crystal  space group  system  functional  remark  result  experiment
Ti6PdIn  Pm-3  gold substituting for palladium, sublattice concentration 1/4  HSE06 hybrid DFT  -  electronic density of states near the Fermi level (within about 0.4 eV) 0.657 states/eV per atom  -
Ca5Zn3  Fmmm  gallium substituting for zinc (site 2 of 3), sublattice concentration 1/12  r²SCAN+SOC  doubtful: it includes the strain energy of another functional's geometry  substitution energy -0.5 eV  -
Mg3Zn8Al  R3m  gallium substituting for aluminum, sublattice concentration 1/4  HSE06 hybrid DFT  doubtful: it includes the strain energy of another functional's geometry  substitution energy -0.1 eV  -
MgZn5Se6  P-62m  -  r2SCAN meta-GGA  doubtful  formation energy -0.8 eV atom⁻¹  -
B8 MgTe  -  rhodium substituting for magnesium, sublattice concentration 1/18  DFT (PBEsol)  -  substitution energy 2.3 eV  -
Ti2IrO5  C2/m  -  MACE-MPA-0 (machine-learned potential)  -  average volume per atom 12 Å³ per atom  -
Zr5Ti4Ir4  I4/m  (110)-oriented surface, 7.5 Å thick film  r²SCAN+SOC  -  electronic density of states near the Fermi level (within about 0.2 eV) 1.115 states/eV per atom  -
ScPd7Ga2  I4/mmm  lithium substituting for palladium (4-fold site), with 14.3% lithium  HSE06 hybrid DFT  -  electronic density of states near the Fermi level (within about 0.4 eV) 0.266 states/eV per atom  -
BaAl2B2O7  R32  -  r2SCAN meta-GGA  -  average volume per atom 15 Å³ per atom  -
RbLi2BiCl6  R-3  (11-20)-oriented surface, 9.9 Å thick film  BLYP+D3(BJ)  doubtful: the cell's symmetry or starting geometry may have kept it from a lower structure  ionization energy 6.6 eV  -
Ca2Pd3Ga  R-3m  -  DFT (PBEsol)  -  C33 177.8 GPa; C44 24.25 GPa; Poisson's ratio νH in the Hill approximation 0.324  -
LaYSbBi  R3m  zirconium substituting for lanthanum, with 14.3% zirconium  DFT-LDA  -  electronic density of states near the Fermi level (within about 0.4 eV) 0.226 states/eV per atom  -
Co2ZnAl3  P4/mmm  (110)-oriented surface, 8.1 Å thick film  r2SCAN meta-GGA  -  WF 4.6 eV  -
Al2TeSe  P3m1  -  HSE06+D3(BJ)  -  computed widest band gap in the vicinity of the Fermi level 1.676 eV; computed highest occupied to lowest unoccupied eigenvalue gap 1.676 eV  -
Sc2FePt  P4/mmm  (110) surface, 9.0 Å film  r2SCAN meta-GGA  -  WF 3.5 eV  -
RuRh6Pd  P4/mmm  -  LAK  -  electronic density of states near the Fermi level (within about 0.4 eV) 1.202 states/eV per atom  -
InGa3PAs3  R3m  neutral As-on-P antisite, 32-atom cell  DD-RSH-CAM  -  computed widest band gap in the vicinity of the Fermi level 0.889 eV; computed highest occupied to lowest unoccupied eigenvalue gap 0.889 eV  -
Cu4Al3  R3m  (11-20)-oriented surface, 5.4 Å thick film  HSE06 hybrid DFT  -  computed Eg 0.0 eV  bulk Cu4Al3 (monoclinic): band gap 0 eV (metallic, no gap)
CrIr2  Cmcm  -  DFT (PBEsol)  -  lowest optical phonon frequency at Γ (imaginary shown as negative) 105.9 cm-1  -
La2PtN2  I4/mmm  carbon substituting for nitrogen, sublattice concentration 1/10  DFT (PBEsol)  -  substitution energy 2.9 eV  -
PtS2  P63mc  sheet, 4 layers  sX-LDA  -  computed Eg 1.1 eV  PtS2 (1T layered, P-3m1): band gap 1.03 eV (few layers, film, 3.8 nm, 77 K, STS)
Ir2CoAl  P3m1  (11-20)-oriented surface, 8.1 Å thick film  HSE06 hybrid DFT  -  computed Eg 0.0 eV  -
LaZnSi  I41md  -  r2SCAN meta-GGA  -  lattice parameter along the a axis 4.289 Å; unit cell dimension c 14.67 Å; crystal density 5.719 g/cc; average nearest-neighbor distance 2.710 Å; minimum atomic pair distance r_min 2.439 Å  -
β-Be3N2  -  (10-10)-oriented surface, 7.4 Å thick film  r²SCAN+D3(BJ)-ATM  -  CBM depth below vacuum 1.9 eV  -
stannite Cu2CdSnS4  I-42m  V substituting for Cd, 1 in 4  PET-OMat-S (machine-learned potential)  -  substitution energy 0.2 eV  -
Ruddlesden-Popper Sr2TiO4  I4/mmm  scandium substituting for strontium, sublattice concentration 1/10  DSH  -  computed highest occupied to lowest unoccupied eigenvalue gap 0.000 eV  -
SrN  C2/m  (001)-oriented surface, 13.3 Å thick film  r2SCAN meta-GGA  -  specific surface energy 0.6 J/m^2  -
La12AlSn3  P4/mmm  neutral native tin interstitial, relative to the pure elements, supercell of 32 atoms  DFT (PBEsol)  -  E_form 1.2 eV  -
MoPd2  R-3m  -  LDA (VWN)  -  electronic density of states near the Fermi level (within about 0.2 eV) 1.083 states/eV per atom; mean magnitude of the group velocity on the Fermi surface 4.120 10⁵ m/s  -
Ir4Rh  I4/m  (110) surface, 4.3 Å film  v2-sregTM  -  electronic density of states near the Fermi level (within about 0.2 eV) 1.834 states/eV per atom  -
orthorhombic KCNS  -  -  DFT-LDA  doubtful: it includes the strain energy of another functional's geometry  formation energy -0.5 eV atom⁻¹  formation enthalpy -200.2 kJ/mol (298 K)
BaMg2Au  R3m  -  PET-OMAD-S (machine-learned potential)  -  lowest optical phonon frequency at Γ (imaginary shown as negative) 56.90 cm-1  -